DFT results

At the PBE level, wurtzite aluminum nitride (-4.5% uniaxial strain parallel to [11-20]) (remark: without LO-TO splitting) shows a highest zone-center phonon of 722 cm-1. Measurements on AlN (F-43m) find a highest zone-centre phonon of 646 cm⁻¹ (film, infrared spectroscopic ellipsometry). According to SevenNet-0 (machine-learned potential), tetragonal Hf2Ta5C7 [I4/mmm] (+2% uniaxial strain parallel to [110]) has a volume of 12 Å³/atom. At the PBE+D3(BJ) level, orthorhombic Ta2WMoSe8 [Pmm2] (+3.6% equibiaxial strain in (010)) shows a longest distance from Ta to its first shell of neighbours of 2.616 Å and a strain normal to the (010) plane of -1.420 %. At the PBE level, Ga4PAsSb2 [Pm] (-1.2% uniaxial strain along [100]) shows an energy relative to the unstrained cell of 0.741 meV/atom and a uniaxial stress, positive in tension of -0.757 GPa.